Experiment gives SrO2 (I4/mmm) a volume of 13.76 Å³/atom (diffraction).
Task: estimate the r²SCAN0 result for SrO2 [I4/mmm, no. 139].
Answer: cell volume per atom 14 Å^3/atom